DFT results

[r2SCAN] orthorhombic RuB2 (space group Pmmn, No. 59): lattice constant a = 2.867 Å, unit cell dimension b = 4.643 Å, c-axis length = 4.039 Å, ρ_calc = 7.578 g cm⁻³, average nearest-neighbor distance = 1.933 Å, minimum atomic pair distance r_min = 1.821 Å; vs expt.: a = 4.645, b = 2.865, c = 4.046 Å (orthorhombic layered, puckered boron honeycomb, powder x-ray diffraction, on the paper's own axes), density 7.567 g/cm³ (X-ray)
[PBEsol] trigonal SnSi2Ge3 (space group P3m1, No. 156), In_{Sn}, 1 in 4: lattice constant a = 4.024 Å, c-axis length = 10.07 Å, average distance from the dopant site to its 4 nearest neighbors = 2.566 Å, lattice volume change on a per-atom basis = -0.521 %
[PBEsol] scotlandite (PbSO3): lattice constant a = 4.474 Å, unit cell dimension b = 5.319 Å, c-axis length = 6.316 Å; vs expt.: a = 4.542, b = 5.333, c = 6.413 Å (single crystal, X-ray diffraction, on the paper's own axes)
[PBEsol] GaAlP2 (space group I-42d), Si substituting for Al, 1 in 8: lattice constant a = 5.476 Å, c-axis length = 10.73 Å, average distance from the dopant site to its 4 nearest neighbors = 2.279 Å, lattice volume change on a per-atom basis = -0.946 %
[PBEsol] Sn3Si2CGe4 (space group Imm2): lattice constant a = 3.990 Å, unit cell dimension b = 19.91 Å, c-axis length = 5.611 Å, ρ_calc = 5.325 g cm⁻³, average nearest-neighbor distance = 2.287 Å, minimum atomic pair distance r_min = 1.894 Å
[PBE] monoclinic PtNi3Si4 (space group Pm, No. 6), Pd_{Ni} (site 3 of 3), 8.33% Pd: lattice constant a = 5.295 Å, unit cell dimension b = 3.453 Å, c-axis length = 5.786 Å, average distance from the dopant site to its 10 nearest neighbors = 2.613 Å, lattice volume change on a per-atom basis = 1.417 %
[PBE+D3(BJ)] rhombohedral GaSbTe3 (space group R3m, No. 160): lattice constant a = 4.124 Å, c-axis length = 29.11 Å, ρ_calc = 6.673 g cm⁻³, average nearest-neighbor distance = 2.901 Å, average interlayer distance d = 9.704 Å
[PBEsol] Ta2Se8I (space group I422): lattice constant a = 9.436 Å, c-axis length = 12.76 Å, ρ_calc = 6.550 g cm⁻³, average nearest-neighbor distance = 2.527 Å, mean bond length at the Ta site for 8-fold coordination = 2.647 Å; vs expt.: a = 9.531, c = 12.824 Å (tetragonal, X-ray diffraction)
[PBEsol] wurtzite ZnSe (space group P63mc), Sb substituting for Se, under +0.75% of biaxial strain in the (0001) plane, 1 in 18: lattice constant a = 4.009 Å, c-axis length = 6.577 Å, average distance from the dopant site to its 4 nearest neighbors = 2.561 Å, lattice volume change on a per-atom basis = 1.036 %
[PBEsol] Co5Cu (space group P-62m): lattice constant a = 4.262 Å, c-axis length = 4.002 Å
[r2SCAN] cubic Hf3TiC4 (space group Pm-3m, No. 221), B_{C} (next to 4 Hf and 2 Ti), 1 in 16: lattice constant a = 4.582 Å, average distance from the dopant site to its 6 nearest neighbors = 2.326 Å, lattice volume change on a per-atom basis = 0.646 %
[LDA] Mg2PtSi (space group P63/mmc): lattice constant a = 4.245 Å, c-axis length = 8.397 Å, ρ_calc = 6.887 g cm⁻³, average nearest-neighbor distance = 2.625 Å, minimum atomic pair distance r_min = 2.451 Å; vs expt.: a = 4.254, c = 8.542 Å (ordered Na3As type)